NaAgO [P4/mmm], 2 + 2 superlattice by MACE-MPA-0 (machine-learned potential) → atomic volume 15.3 Å3/atom [lab value: NaAgO (I-4m2): volume 17.37 Å³/atom (diffraction)]
PtAu [No. 65], 3/3 superlattice by MACE-MPA-0 (machine-learned potential) → atomic volume 17.0 Å3/atom